Relaxed structures from a DFT study of Sr on C's site in Si2CN4 (Aea2)

They can include metastable forms and reference structures, such as a clean host or a free molecule. Learned potentials proposed many of the starting structures, and made any amorphous part.

A periodic cell (C11N48Si24Sr, charge +2), relaxed in HSE06 with forces of up to 0.28 eV/Å left:
84
Lattice="10.9346 0 0 5.4673 -6.963 -7.2743 5.4673 6.963 -7.2743" pbc="T T T"
N 21.362 0.059 -14.404
Sr 13.337 0.025 -14.306
C 16.363 0.061 -14.329
C 19.127 0.037 -11.912
N 18.951 1.22 -11.934
N 13.759 -1.213 -11.824
N 19.303 -1.148 -11.843
N 13.526 1.167 -11.753
C 13.666 -0.025 -11.666
Si 7.658 -4.123 -9.733
Si 13.124 -4.131 -9.674
Si 10.378 -2.787 -9.688
Si 15.88 -2.82 -9.684
Si 11.461 2.829 -9.669
Si 16.921 2.808 -9.708
Si 8.726 4.096 -9.723
Si 14.19 4.189 -9.689
C 16.421 -0.01 -9.466
N 16.5 1.19 -9.452
N 10.681 -1.152 -9.408
N 16.334 -1.208 -9.441
C 10.887 0.028 -9.419
N 11.095 1.21 -9.385
N 14.35 -3.14 -8.953
N 15.726 3.826 -8.953
N 17.075 -3.863 -8.949
N 11.608 -3.739 -8.943
N 8.866 -3.201 -8.933
N 7.509 3.158 -8.942
N 12.982 3.205 -8.943
N 10.235 3.822 -8.942
Si 5.973 -4.279 -7.274
Si 11.473 -4.068 -7.271
Si 8.693 -2.836 -7.26
Si 14.221 -2.775 -7.276
Si 7.65 2.785 -7.265
Si 13.134 2.859 -7.267
Si 15.852 4.143 -7.286
Si 10.372 4.183 -7.268
N 5.535 5.991 -7.175
N 11.15 -5.738 -7.013
N 8.197 -1.247 -6.968
N 14.003 -1.117 -7.009
C 8.089 -0.048 -7.003
C 13.74 0.057 -7.017
N 7.969 1.149 -6.988
N 13.486 1.232 -6.976
N 10.471 5.886 -7.044
N 7.543 -3.962 -6.521
N 12.965 -3.687 -6.525
N 15.713 -3.288 -6.522
N 10.216 -3.164 -6.519
N 6.154 3.255 -6.504
N 11.625 3.283 -6.523
N 8.847 3.809 -6.516
N 14.352 3.863 -6.526
Si 13.126 -4.113 -4.869
Si 4.951 -2.843 -4.858
Si 11.454 2.848 -4.865
Si 7.676 -4.14 -4.79
Si 10.402 -2.785 -4.846
Si 5.96 2.814 -4.833
Si 8.713 4.089 -4.812
Si 14.189 4.197 -4.839
N 5.341 -1.208 -4.671
C 5.449 -0.012 -4.688
C 10.924 0.029 -4.661
N 5.547 1.185 -4.658
N 11.093 1.216 -4.665
N 10.763 -1.158 -4.601
N 6.156 -3.806 -4.081
N 11.619 -3.761 -4.099
N 3.433 -3.183 -4.11
N 8.886 -3.155 -4.089
N 7.487 3.144 -4.087
N 12.967 3.211 -4.114
N 4.764 3.814 -4.091
N 10.233 3.792 -4.088
C 2.73 -0.017 -2.417
N 2.598 1.171 -2.263
N 2.825 -1.204 -2.243
N 8.38 -1.155 -2.128
C 8.196 0.031 -2.147
N 8.009 1.212 -2.106

A periodic cell (C11N48Si24Sr, charge +2), relaxed in HSE06:
84
Lattice="10.9346 0 0 5.4673 -6.963 -7.2743 5.4673 6.963 -7.2743" pbc="T T T"
N 21.283 -0.128 -14.334
Sr 13.284 -0.027 -14.311
C 16.347 0.074 -14.332
N 19.311 -1.158 -11.864
C 19.128 0.026 -11.919
N 18.945 1.208 -11.928
N 13.764 -1.201 -11.84
N 13.513 1.179 -11.805
C 13.665 -0.01 -11.7
Si 7.664 -4.109 -9.727
Si 13.138 -4.132 -9.676
Si 10.394 -2.783 -9.697
Si 15.879 -2.808 -9.695
Si 11.455 2.836 -9.681
Si 16.926 2.808 -9.72
Si 8.719 4.107 -9.722
Si 14.191 4.183 -9.691
N 16.314 -1.197 -9.45
C 16.425 -0.003 -9.475
N 16.526 1.192 -9.458
N 10.7 -1.148 -9.423
C 10.892 0.035 -9.433
N 11.086 1.218 -9.4
N 17.088 -3.812 -8.952
N 11.623 -3.735 -8.95
N 14.36 -3.141 -8.953
N 15.714 3.789 -8.955
N 8.887 -3.199 -8.941
N 7.5 3.174 -8.942
N 12.972 3.213 -8.949
N 10.23 3.826 -8.948
Si 5.998 -4.186 -7.273
Si 11.485 -4.066 -7.278
Si 8.728 -2.82 -7.269
Si 14.222 -2.766 -7.279
Si 7.659 2.785 -7.271
Si 13.103 2.852 -7.275
Si 15.844 4.043 -7.284
Si 10.359 4.199 -7.277
N 5.483 5.832 -7.129
N 11.142 -5.728 -7.018
N 8.26 -1.224 -6.984
N 13.943 -1.121 -7.016
C 8.154 -0.028 -7.018
C 13.684 0.05 -7.026
N 8.039 1.167 -6.999
N 13.431 1.224 -6.986
N 10.452 5.899 -7.047
N 7.563 -3.904 -6.523
N 12.983 -3.705 -6.53
N 10.243 -3.152 -6.52
N 15.725 -3.215 -6.523
N 6.151 3.177 -6.505
N 11.605 3.295 -6.523
N 8.83 3.839 -6.524
N 14.342 3.814 -6.524
Si 13.132 -4.123 -4.871
Si 11.457 2.854 -4.863
Si 7.678 -4.118 -4.804
Si 4.944 -2.824 -4.849
Si 10.408 -2.776 -4.846
Si 5.973 2.799 -4.822
Si 8.713 4.102 -4.816
Si 14.195 4.183 -4.843
N 5.327 -1.202 -4.597
N 10.761 -1.149 -4.59
C 5.45 -0.009 -4.618
C 10.925 0.038 -4.648
N 5.56 1.185 -4.583
N 11.097 1.224 -4.649
N 6.157 -3.79 -4.092
N 11.626 -3.751 -4.106
N 3.431 -3.191 -4.107
N 8.893 -3.152 -4.091
N 7.499 3.149 -4.088
N 12.97 3.214 -4.112
N 4.775 3.81 -4.099
N 10.233 3.797 -4.097
C 2.719 -0.005 -2.391
N 2.817 -1.194 -2.229
N 2.574 1.18 -2.227
N 8.394 -1.157 -2.13
C 8.209 0.028 -2.15
N 8.025 1.21 -2.11

A periodic cell (C11N48Si24Sr, charge +1, net moment 1 μB), relaxed in HSE06 with forces of up to 0.10 eV/Å left:
84
Lattice="10.9346 0 0 5.4673 -6.963 -7.2743 5.4673 6.963 -7.2743" pbc="T T T"
Sr 13.419 -0.067 -14.282
C 16.4 0.033 -14.317
N 18.927 1.234 -11.973
C 19.121 0.059 -11.875
N 13.834 -1.244 -11.812
N 19.308 -1.118 -11.726
N 13.469 1.119 -11.698
C 13.662 -0.066 -11.648
Si 7.629 -4.158 -9.727
Si 13.088 -4.127 -9.677
Si 15.885 -2.87 -9.661
Si 10.329 -2.796 -9.665
Si 11.484 2.815 -9.653
Si 16.883 2.84 -9.669
Si 8.733 4.082 -9.711
Si 14.197 4.195 -9.693
N 16.34 -1.228 -9.451
C 16.405 -0.02 -9.461
N 10.652 -1.162 -9.376
C 10.883 0.015 -9.394
N 11.118 1.192 -9.363
N 16.464 1.188 -9.441
N 14.329 -3.15 -8.954
N 17.028 -3.988 -8.941
N 11.573 -3.741 -8.937
N 8.813 -3.214 -8.918
N 7.501 3.15 -8.942
N 13.008 3.203 -8.932
N 10.244 3.788 -8.934
N 15.741 3.941 -8.939
N 16.384 -6.328 -7.26
Si 5.858 -4.619 -7.3
Si 11.425 -4.07 -7.267
Si 14.226 -2.807 -7.267
Si 7.609 2.812 -7.253
Si 13.233 2.899 -7.252
Si 10.408 4.139 -7.263
Si 15.916 4.551 -7.289
Si 8.581 -2.9 -7.24
N 5.659 6.263 -7.127
N 11.133 -5.752 -7.01
N 8.119 -1.27 -6.956
N 14.059 -1.119 -7.014
C 7.995 -0.067 -6.991
C 13.837 0.068 -7.01
N 7.858 1.135 -6.982
N 13.632 1.258 -6.963
N 10.568 5.839 -7.025
N 7.465 -4.098 -6.534
N 12.908 -3.645 -6.512
N 15.683 -3.453 -6.53
N 10.139 -3.203 -6.514
N 11.674 3.245 -6.524
N 6.151 3.433 -6.519
N 8.881 3.768 -6.509
N 14.382 4.015 -6.536
Si 13.099 -4.092 -4.859
Si 4.946 -2.878 -4.901
Si 11.481 2.82 -4.865
Si 5.933 2.857 -4.89
Si 7.638 -4.199 -4.802
Si 10.355 -2.811 -4.848
N 5.327 -1.213 -4.781
C 5.437 -0.011 -4.801
N 5.54 1.192 -4.793
Si 8.723 4.051 -4.804
Si 14.191 4.24 -4.832
C 10.924 0.002 -4.67
N 11.176 1.175 -4.666
N 10.679 -1.17 -4.629
N 6.142 -3.807 -4.066
N 11.592 -3.751 -4.08
N 3.426 -3.178 -4.109
N 8.856 -3.208 -4.09
N 7.462 3.135 -4.095
N 12.97 3.233 -4.108
N 10.238 3.728 -4.076
N 4.745 3.802 -4.068
C 2.768 -0.035 -2.398
N 2.667 1.158 -2.319
N 2.864 -1.22 -2.187
N 8.297 -1.153 -2.209
C 8.143 0.034 -2.176
N 7.961 1.216 -2.094

A periodic cell (C11N48Si24Sr), relaxed in HSE06 with forces of up to 0.12 eV/Å left:
84
Lattice="10.9346 0 0 5.4673 -6.963 -7.2743 5.4673 6.963 -7.2743" pbc="T T T"
Sr 13.276 -0.237 -14.279
C 16.384 0.04 -14.316
N 18.928 1.233 -11.973
C 19.126 0.057 -11.872
N 13.855 -1.242 -11.778
N 19.302 -1.119 -11.712
N 13.469 1.121 -11.688
C 13.673 -0.06 -11.644
Si 7.631 -4.149 -9.725
Si 13.094 -4.129 -9.674
Si 15.897 -2.878 -9.653
Si 10.332 -2.798 -9.667
Si 11.482 2.822 -9.657
Si 16.876 2.854 -9.663
Si 8.73 4.096 -9.711
Si 14.2 4.186 -9.693
N 16.324 -1.222 -9.455
C 16.407 -0.016 -9.464
N 10.665 -1.161 -9.383
C 10.884 0.017 -9.402
N 11.107 1.197 -9.369
N 16.484 1.19 -9.444
N 14.334 -3.154 -8.953
N 17.044 -3.967 -8.937
N 11.579 -3.738 -8.935
N 8.82 -3.206 -8.918
N 7.5 3.163 -8.941
N 13.001 3.203 -8.93
N 10.241 3.792 -8.933
N 15.729 3.929 -8.94
N 5.591 -6.324 -7.372
Si 5.842 -4.692 -7.301
Si 11.425 -4.069 -7.264
Si 14.233 -2.808 -7.265
Si 7.6 2.82 -7.251
Si 10.405 4.146 -7.26
Si 15.939 4.62 -7.28
Si 8.577 -2.906 -7.238
Si 13.236 2.91 -7.248
N 11.136 -5.749 -7.009
N 8.131 -1.261 -6.964
N 14.032 -1.118 -7.026
C 8.011 -0.059 -6.998
C 13.818 0.07 -7.019
N 7.882 1.145 -6.989
N 13.617 1.26 -6.969
N 10.57 5.841 -7.026
N 5.528 6.202 -6.967
N 7.468 -4.078 -6.535
N 12.909 -3.646 -6.511
N 15.686 -3.429 -6.538
N 10.145 -3.191 -6.516
N 11.667 3.247 -6.523
N 6.145 3.411 -6.518
N 8.875 3.78 -6.504
N 14.383 4.006 -6.538
Si 13.101 -4.093 -4.859
Si 4.945 -2.882 -4.912
Si 11.488 2.826 -4.861
Si 5.936 2.859 -4.893
Si 7.634 -4.2 -4.819
Si 10.354 -2.813 -4.846
N 5.317 -1.213 -4.762
C 5.438 -0.012 -4.786
N 5.553 1.189 -4.776
Si 8.727 4.058 -4.795
Si 14.201 4.243 -4.845
C 10.927 0.004 -4.668
N 11.183 1.175 -4.674
N 10.678 -1.168 -4.626
N 6.141 -3.803 -4.068
N 11.594 -3.75 -4.08
N 3.426 -3.178 -4.107
N 8.853 -3.212 -4.095
N 7.466 3.137 -4.091
N 12.974 3.242 -4.111
N 10.24 3.725 -4.072
N 4.746 3.796 -4.065
C 2.79 -0.018 -2.403
N 2.713 1.175 -2.374
N 2.867 -1.208 -2.188
N 8.284 -1.158 -2.231
C 8.14 0.029 -2.182
N 7.956 1.211 -2.096

A periodic cell (C11N48Si24Sr, charge -1, net moment 1 μB), relaxed in HSE06:
84
Lattice="10.9346 0 0 5.4673 -6.963 -7.2743 5.4673 6.963 -7.2743" pbc="T T T"
C 16.344 0.031 -14.308
Sr 10.948 -0.034 -12.388
N 19.333 -1.163 -12.151
N 13.918 -1.061 -12.014
C 19.084 -0.004 -11.977
C 13.762 0.121 -11.925
N 18.977 1.189 -11.774
N 13.44 1.278 -11.812
Si 13.114 -4.12 -9.752
Si 7.708 -4.012 -9.766
Si 11.415 2.862 -9.761
Si 15.865 -2.787 -9.706
N 10.979 1.19 -9.692
Si 16.942 2.867 -9.704
Si 8.718 4.237 -9.742
Si 10.385 -2.911 -9.643
N 10.819 -1.208 -9.602
C 10.899 -0.007 -9.561
Si 14.19 4.17 -9.625
C 16.346 0.047 -9.505
N 16.568 1.224 -9.535
N 16.105 -1.126 -9.446
N 17.14 -3.669 -8.979
N 14.361 -3.218 -8.966
N 12.932 3.137 -8.996
N 7.542 3.214 -9.018
N 10.222 3.819 -8.978
N 11.657 -3.77 -8.877
N 8.877 -3.082 -8.871
N 15.722 3.796 -8.896
N 8.601 1.217 -7.351
Si 7.769 2.707 -7.381
Si 6.003 -4.133 -7.309
Si 14.202 -2.886 -7.288
N 12.935 0.946 -7.303
Si 12.966 2.637 -7.342
Si 10.361 4.173 -7.3
Si 11.468 -4.135 -7.218
Si 8.743 -2.75 -7.216
C 13.369 -0.163 -7.165
Si 15.876 3.7 -7.163
N 5.471 -5.698 -7.061
C 8.485 0.044 -7.123
N 10.744 5.805 -7.066
N 13.749 -1.284 -7
N 10.998 -5.741 -6.942
N 8.405 -1.128 -6.867
N 6.231 2.616 -6.719
N 15.728 -3.118 -6.55
N 14.297 3.297 -6.571
N 8.832 3.833 -6.565
N 13.008 -3.867 -6.506
N 7.525 -3.712 -6.511
N 10.278 -3.109 -6.487
N 11.547 3.2 -6.548
N 5.224 4.653 -5.786
Si 5.961 3.019 -4.969
Si 14.44 4.112 -5.019
Si 4.932 -2.683 -4.894
Si 8.728 4.208 -4.894
Si 13.149 -4.132 -4.82
Si 7.67 -4.02 -4.844
Si 10.42 -2.719 -4.816
Si 11.498 2.932 -4.845
N 5.266 -1.085 -4.59
C 5.556 0.102 -4.606
C 10.971 0.098 -4.575
N 5.855 1.248 -4.557
N 11.158 1.28 -4.555
N 10.789 -1.093 -4.55
N 6.131 -3.706 -4.14
N 11.63 -3.717 -4.099
N 3.43 -3.126 -4.133
N 8.9 -3.097 -4.055
N 7.459 3.381 -4.112
N 12.986 3.37 -4.141
N 10.224 3.856 -4.122
N 4.625 3.41 -3.863
N 8.016 1.188 -2.358
C 2.745 0.1 -2.253
N 2.608 1.289 -2.256
N 2.881 -1.1 -2.193
C 8.181 0.011 -2.214
N 8.33 -1.174 -2.035

A periodic cell (C11N48Si24Sr, charge -2), relaxed in HSE06 with forces of up to 0.25 eV/Å left:
84
Lattice="10.9346 0 0 5.4673 -6.963 -7.2743 5.4673 6.963 -7.2743" pbc="T T T"
C 16.345 0.039 -14.31
Sr 10.957 0.005 -12.476
N 19.312 -1.166 -12.17
N 13.923 -1.049 -12.005
C 19.077 -0.008 -11.982
C 13.762 0.133 -11.906
N 18.952 1.182 -11.761
N 13.47 1.294 -11.772
Si 7.693 -4.016 -9.756
Si 11.412 2.864 -9.765
Si 13.11 -4.113 -9.749
Si 15.874 -2.8 -9.689
N 10.98 1.195 -9.696
Si 16.942 2.869 -9.701
Si 8.72 4.241 -9.748
Si 10.376 -2.903 -9.635
N 10.804 -1.204 -9.569
C 10.892 -0.004 -9.571
Si 14.188 4.169 -9.626
C 16.347 0.047 -9.499
N 16.572 1.226 -9.528
N 16.101 -1.124 -9.444
N 17.132 -3.687 -8.98
N 14.355 -3.213 -8.969
N 12.928 3.14 -8.991
N 7.543 3.218 -9.018
N 10.219 3.819 -8.973
N 11.653 -3.764 -8.873
N 8.872 -3.089 -8.864
N 15.715 3.789 -8.891
N 8.614 1.231 -7.355
Si 7.773 2.715 -7.38
Si 5.981 -4.279 -7.294
Si 14.226 -2.893 -7.283
N 12.918 0.945 -7.301
Si 12.956 2.634 -7.339
Si 10.357 4.18 -7.298
Si 11.473 -4.122 -7.212
Si 8.725 -2.76 -7.209
C 13.346 -0.169 -7.171
Si 15.87 3.684 -7.158
N 5.624 -5.82 -7.086
C 8.502 0.054 -7.134
N 10.749 5.812 -7.072
N 13.716 -1.292 -7.016
N 11.001 -5.733 -6.943
N 8.429 -1.117 -6.883
N 6.236 2.612 -6.72
N 15.752 -3.078 -6.573
N 14.289 3.283 -6.568
N 8.83 3.844 -6.56
N 13.014 -3.866 -6.505
N 7.518 -3.694 -6.497
N 10.278 -3.101 -6.486
N 11.541 3.206 -6.545
N 5.205 4.621 -5.771
Si 5.952 3.033 -4.967
Si 14.443 4.112 -5.015
Si 7.665 -4.014 -4.851
Si 4.94 -2.682 -4.921
Si 8.724 4.224 -4.888
Si 13.157 -4.136 -4.822
Si 10.421 -2.72 -4.813
Si 11.494 2.943 -4.839
N 5.245 -1.076 -4.572
C 5.54 0.11 -4.601
C 10.968 0.102 -4.574
N 5.844 1.257 -4.561
N 11.146 1.285 -4.563
N 10.794 -1.091 -4.546
N 6.136 -3.682 -4.13
N 11.635 -3.716 -4.096
N 3.437 -3.128 -4.136
N 8.903 -3.088 -4.052
N 7.459 3.382 -4.112
N 12.983 3.373 -4.138
N 10.219 3.864 -4.115
N 4.621 3.411 -3.851
N 8.007 1.189 -2.357
C 2.753 0.1 -2.269
N 2.645 1.287 -2.318
N 2.883 -1.102 -2.192
C 8.182 0.014 -2.206
N 8.328 -1.172 -2.031

A periodic cell (C11N48Si24Sr, charge -2), relaxed in HSE06 with forces of up to 0.24 eV/Å left:
84
Lattice="10.9346 0 0 5.4673 -6.963 -7.2743 5.4673 6.963 -7.2743" pbc="T T T"
C 16.403 0.007 -14.336
N 13.88 -1.149 -11.79
N 18.934 1.164 -11.812
C 13.707 0.046 -11.693
C 19.101 -0.032 -11.721
N 19.252 -1.207 -11.569
N 13.547 1.22 -11.544
Si 7.748 -4.007 -9.767
Si 10.477 -2.812 -9.774
Si 11.382 2.823 -9.772
Si 14.116 4.014 -9.761
Si 13.177 -4.194 -9.712
Si 15.905 -2.839 -9.681
C 10.925 0.007 -9.653
Si 16.895 2.823 -9.683
Si 8.68 4.196 -9.708
N 11.003 -1.194 -9.641
N 10.846 1.208 -9.635
N 16.206 -1.191 -9.387
C 16.409 -0.009 -9.416
N 16.614 1.173 -9.387
N 11.669 -3.802 -8.959
N 8.973 -3.089 -8.962
N 12.887 3.09 -8.962
N 10.192 3.819 -8.958
N 17.158 -3.77 -8.928
N 14.398 -3.253 -8.944
N 7.465 3.246 -8.941
N 15.642 3.748 -8.929
N 9.073 -0.851 -7.384
N 12.764 0.847 -7.38
Si 11.475 -4.148 -7.28
Si 14.203 -2.897 -7.272
Si 8.905 -2.542 -7.32
Si 12.947 2.539 -7.32
Si 7.669 2.9 -7.267
Si 10.386 4.165 -7.278
Si 6.256 -3.84 -7.173
C 13.264 -0.225 -7.2
C 8.612 0.233 -7.192
Si 15.604 3.814 -7.177
N 10.984 -5.757 -7.041
N 13.727 -1.308 -6.985
N 8.195 1.333 -6.964
N 10.885 5.772 -7.045
N 13.01 -3.908 -6.528
N 10.326 -3.13 -6.521
N 15.715 -3.118 -6.538
N 7.558 -2.985 -6.451
N 14.296 2.979 -6.45
N 6.15 3.096 -6.539
N 11.528 3.136 -6.521
N 8.844 3.942 -6.527
N 6.602 -5.259 -6.356
N 15.292 5.242 -6.364
Si 7.486 -4.272 -5.105
Si 14.384 4.282 -5.114
Si 4.881 -2.782 -4.856
Si 6.048 2.782 -4.852
Si 13.108 -4.191 -4.825
Si 10.337 -2.843 -4.818
Si 11.527 2.845 -4.819
Si 8.757 4.204 -4.819
N 5.061 -1.125 -4.553
C 5.464 0.002 -4.579
C 10.937 0 -4.558
N 10.699 -1.181 -4.517
N 5.866 1.128 -4.534
N 11.177 1.179 -4.516
N 11.596 -3.786 -4.083
N 6.123 -3.672 -4.109
N 8.846 -3.289 -4.135
N 3.364 -3.167 -4.099
N 7.561 3.182 -4.102
N 13.016 3.298 -4.138
N 4.805 3.678 -4.11
N 10.265 3.78 -4.083
N 8.265 -1.268 -2.256
N 2.681 1.268 -2.278
C 8.166 -0.077 -2.245
C 2.761 0.078 -2.247
N 8.126 1.132 -2.153
N 2.76 -1.133 -2.115
Sr 0.186 -0.108 -0.196

A periodic cell (C11N48Si24Sr, charge +4), relaxed in DD-RSH-CAM with forces of up to 0.12 eV/Å left:
84
Lattice="10.9346 0 0 5.4673 -6.963 -7.2743 5.4673 6.963 -7.2743" pbc="T T T"
C 16.556 -0.027 -14.362
N 10.841 0.151 -14.289
N 19.327 -1.18 -12.022
C 19.125 -0.006 -11.96
N 13.806 -1.151 -11.891
N 13.421 1.195 -11.915
N 18.932 1.167 -11.89
C 13.595 0.012 -11.768
Si 13.135 -4.162 -9.683
Si 7.657 -4.106 -9.722
Si 10.407 -2.801 -9.695
Si 15.808 -2.773 -9.725
Si 11.419 2.814 -9.688
Si 16.941 2.78 -9.727
Si 8.692 4.116 -9.699
Si 14.156 4.166 -9.671
C 10.881 0.008 -9.475
C 16.386 0.001 -9.472
N 11.097 1.18 -9.487
N 10.667 -1.165 -9.428
N 16.166 -1.169 -9.442
N 16.599 1.169 -9.448
N 11.633 -3.753 -8.936
N 17.097 -3.671 -8.929
N 8.914 -3.262 -8.918
N 14.354 -3.201 -8.934
N 7.471 3.207 -8.923
N 12.917 3.222 -8.934
N 15.673 3.684 -8.936
N 10.19 3.776 -8.933
Si 11.504 -4.121 -7.276
Si 6.092 -3.551 -7.292
Si 8.806 -2.78 -7.278
Si 14.145 -2.789 -7.285
Si 7.688 2.792 -7.275
Si 13.033 2.771 -7.286
Si 15.753 3.634 -7.292
Si 10.378 4.124 -7.272
Sr 8.528 -6.517 -7.071
N 11.122 -5.792 -7.066
C 8.198 -0.01 -7.063
C 13.592 -0.014 -7.082
N 13.408 1.16 -7.086
N 10.728 5.797 -7.065
N 8.3 -1.205 -7.045
N 13.783 -1.187 -7.035
N 8.071 1.171 -7.039
N 16.119 6.056 -7.039
N 7.543 -3.807 -6.508
N 12.992 -3.79 -6.513
N 10.246 -3.234 -6.496
N 15.682 -3.106 -6.476
N 6.168 3.139 -6.48
N 11.573 3.189 -6.504
N 14.312 3.669 -6.499
N 8.84 3.848 -6.522
Si 13.124 -4.166 -4.845
Si 7.636 -4.083 -4.767
Si 4.891 -2.769 -4.77
Si 10.403 -2.8 -4.828
Si 5.982 2.801 -4.778
Si 11.429 2.806 -4.837
Si 8.702 4.128 -4.827
Si 14.178 4.143 -4.837
N 10.735 -1.17 -4.635
C 5.434 0.015 -4.562
C 10.914 0.008 -4.63
N 11.102 1.185 -4.571
N 5.246 -1.16 -4.524
N 5.613 1.19 -4.548
N 11.619 -3.77 -4.095
N 6.126 -3.739 -4.079
N 3.395 -3.202 -4.079
N 8.885 -3.172 -4.067
N 7.489 3.203 -4.074
N 12.935 3.222 -4.087
N 4.753 3.783 -4.088
N 10.209 3.783 -4.098
C 2.607 -0.008 -2.372
N 2.853 -1.162 -2.221
C 8.231 0.004 -2.179
N 2.395 1.168 -2.197
N 8.003 1.171 -2.181
N 8.471 -1.164 -2.105

A periodic cell (C11N48Si24Sr, charge +3, net moment 1 μB), relaxed in DD-RSH-CAM with forces of up to 0.23 eV/Å left:
84
Lattice="10.9346 0 0 5.4673 -6.963 -7.2743 5.4673 6.963 -7.2743" pbc="T T T"
C 16.376 0.047 -14.36
N 21.585 -0.206 -14.206
N 19.333 -1.167 -11.912
C 19.117 0.004 -11.936
N 13.477 1.185 -11.949
N 18.899 1.174 -11.926
N 13.797 -1.168 -11.825
C 13.654 0.018 -11.754
Si 7.677 -4.106 -9.717
Si 13.137 -4.15 -9.672
Si 10.41 -2.796 -9.703
Si 15.825 -2.766 -9.724
Si 11.441 2.82 -9.679
Si 16.92 2.816 -9.71
Si 8.707 4.1 -9.713
Si 14.178 4.172 -9.673
C 10.901 0.015 -9.474
C 16.404 0.012 -9.489
N 11.124 1.185 -9.466
N 16.578 1.185 -9.489
N 10.683 -1.157 -9.446
N 16.226 -1.169 -9.443
N 11.634 -3.735 -8.936
N 17.101 -3.691 -8.935
N 8.913 -3.227 -8.928
N 14.358 -3.165 -8.936
N 7.473 3.216 -8.917
N 12.938 3.229 -8.934
N 15.681 3.73 -8.933
N 10.201 3.776 -8.93
Si 11.487 -4.094 -7.274
Si 6.095 -3.557 -7.295
Si 8.806 -2.775 -7.282
Si 14.148 -2.751 -7.284
Si 7.659 2.794 -7.262
Si 13.085 2.838 -7.272
Si 15.827 3.954 -7.268
Si 10.369 4.172 -7.271
N 8.299 -1.191 -7.062
C 8.214 0.004 -7.07
C 13.615 0.041 -7.059
N 5.533 5.673 -7.127
N 10.516 5.868 -7.08
Sr 7.936 6.666 -7.068
N 11.125 -5.754 -7.048
N 13.836 -1.131 -7.045
N 8.112 1.189 -7.036
N 13.395 1.208 -7.027
N 7.538 -3.756 -6.504
N 12.982 -3.742 -6.514
N 10.257 -3.176 -6.496
N 15.683 -3.112 -6.485
N 6.147 3.113 -6.49
N 11.597 3.269 -6.504
N 14.335 3.754 -6.502
N 8.815 3.88 -6.521
Si 13.113 -4.155 -4.854
Si 7.661 -4.093 -4.793
Si 4.912 -2.793 -4.778
Si 10.407 -2.777 -4.825
Si 5.976 2.784 -4.805
Si 11.448 2.837 -4.847
Si 8.7 4.116 -4.807
Si 14.193 4.164 -4.836
N 10.725 -1.142 -4.612
C 5.447 -0.005 -4.566
C 10.913 0.034 -4.643
N 11.107 1.21 -4.622
N 5.279 -1.185 -4.545
N 5.605 1.172 -4.531
N 6.146 -3.769 -4.083
N 11.625 -3.74 -4.086
N 3.413 -3.228 -4.087
N 8.894 -3.176 -4.07
N 7.487 3.18 -4.072
N 12.954 3.22 -4.088
N 4.767 3.779 -4.091
N 10.216 3.787 -4.096
C 2.682 0.003 -2.401
N 2.872 -1.171 -2.277
C 8.222 0.017 -2.169
N 2.455 1.165 -2.202
N 8.428 -1.156 -2.139
N 8.02 1.191 -2.144

A periodic cell (C11N48Si24Sr, charge +2), relaxed in DD-RSH-CAM with forces of up to 0.27 eV/Å left:
84
Lattice="10.9346 0 0 5.4673 -6.963 -7.2743 5.4673 6.963 -7.2743" pbc="T T T"
N 21.323 -0.038 -14.378
Sr 13.271 0.012 -14.322
C 16.352 0.061 -14.348
N 13.799 -1.185 -11.852
N 19.342 -1.149 -11.902
C 19.13 0.025 -11.938
N 18.92 1.195 -11.939
N 13.491 1.172 -11.822
C 13.67 -0.005 -11.717
Si 7.661 -4.103 -9.712
Si 13.132 -4.132 -9.664
Si 10.39 -2.787 -9.682
Si 15.876 -2.816 -9.676
Si 11.455 2.835 -9.671
Si 16.927 2.809 -9.705
Si 8.723 4.107 -9.709
Si 14.187 4.18 -9.677
N 16.271 -1.187 -9.474
N 10.686 -1.143 -9.454
C 10.9 0.029 -9.463
C 16.416 -0.004 -9.49
N 16.552 1.183 -9.474
N 11.118 1.202 -9.439
N 17.096 -3.799 -8.928
N 11.625 -3.723 -8.928
N 8.891 -3.208 -8.921
N 14.367 -3.172 -8.929
N 7.49 3.201 -8.922
N 12.961 3.228 -8.927
N 10.221 3.798 -8.925
N 15.707 3.776 -8.93
Si 5.985 -4.228 -7.258
Si 11.476 -4.075 -7.264
Si 8.719 -2.821 -7.256
Si 14.213 -2.78 -7.264
Si 7.662 2.793 -7.259
Si 13.108 2.84 -7.263
Si 15.841 4.043 -7.27
Si 10.366 4.187 -7.261
N 5.488 5.926 -7.153
N 10.467 5.891 -7.063
N 11.15 -5.749 -7.044
N 8.297 -1.206 -7.008
N 13.949 -1.126 -7.039
C 8.15 -0.022 -7.036
C 13.688 0.038 -7.046
N 7.999 1.164 -7.021
N 13.429 1.205 -7.015
N 7.539 -3.878 -6.503
N 12.967 -3.702 -6.508
N 15.706 -3.252 -6.504
N 10.225 -3.179 -6.498
N 6.164 3.222 -6.488
N 11.618 3.292 -6.505
N 8.847 3.814 -6.5
N 14.353 3.794 -6.505
Si 13.128 -4.127 -4.854
Si 7.672 -4.114 -4.792
Si 4.939 -2.825 -4.844
Si 10.408 -2.779 -4.833
Si 5.973 2.804 -4.816
Si 11.455 2.847 -4.849
Si 8.717 4.103 -4.801
Si 14.196 4.179 -4.829
C 5.449 -0.007 -4.658
C 10.929 0.033 -4.661
N 11.127 1.208 -4.659
N 5.289 -1.189 -4.638
N 10.739 -1.143 -4.615
N 5.596 1.177 -4.631
N 6.161 -3.765 -4.072
N 11.631 -3.739 -4.083
N 3.435 -3.208 -4.088
N 8.903 -3.176 -4.069
N 7.483 3.182 -4.067
N 12.959 3.233 -4.092
N 4.764 3.786 -4.077
N 10.226 3.774 -4.073
C 2.73 0.001 -2.397
N 2.86 -1.178 -2.246
C 8.204 0.025 -2.174
N 2.556 1.176 -2.243
N 8.418 -1.149 -2.149
N 7.991 1.195 -2.148
